Computed values

Formula	Symmetry	lab value	Method	Calculated band gap [eV]
BiGaO$_{3}$	#54	-	an optimally tuned hybrid with spin-orbit coupling	3.36
FeSi-type SbZr	-	-	r²SCAN	0.00
Co2MnGe	Fm-3m	band gap 0 eV (L21 Heusler, metallic, no gap)	r²SCAN	0.00
B$_{53}$CuY$_{27}$	#187	-	r²SCAN	0.00
CClLaN$_{2}$	#11	-	HSE	4.67
GaRh$_{3}$Sc$_{2}$	#166	-	r²SCAN	0.00
Cu2MgSiSe4	Pmn21	-	DD-r2SCANH with spin-orbit coupling	2.28
PtSbSi	#61	-	r²SCAN	0.21